Within DFT-LDA, V2Ru (P-3m1, #164) is found to have a mean atomic volume of 12.7 Å³ per atom. Zr2Zn3Ga (Pmm2, #25) was studied in SevenNet-0 (machine-learned potential), where its lowest ω_opt(Γ) (< 0 if imaginary) equals 69.26 cm-1. Within PET-OMat-S (machine-learned potential), AlB3P2As2 (P3m1) is found to have a mean atomic volume of 14.6 Å³ per atom. Within r²SCAN+SOC, Rh3Zn2Sb (P-3m1, #164) is found to have a mean density of states in a window of roughly ±0.2 eV centred on EF of 0.526 states/eV per atom. Within PET-MAD-S 1.6 (machine-learned potential), Ag6AsPS8 (Pm, #6) is found to have a G_VRH of 14.33 GPa, an E_VRH of 39.04 GPa, a highest Γ-point phonon frequency of the simulation cell of 503.1 cm-1, an energy relative to the composition-weighted average of Ag3PS4 and Ag3AsS4 in their Pmn21 forms of 0.941 meV/atom, a νH of 0.362 and a longitudinal acoustic velocity (polycrystalline average) of 3.715 km/s. Within DFT (PBEsol), Ta7Pt (I4/mmm, #139) (-1% [100] uniaxial strain) is found to have a mean atomic volume of 17.1 Å³ per atom. Within PET-OMAD-S (machine-learned potential), SrZn3S4 (P4/mmm, #123) is found to have a lowest ω_opt(Γ) (< 0 if imaginary) of -157.0 cm-1. 4H-gold was studied in PET-MAD-S 1.6 (machine-learned potential), where its mean atomic volume equals 17.8 Å³ per atom. In the lab, Au (Fm-3m) shows a volume of 16.88 Å³/atom (293 K, diffraction).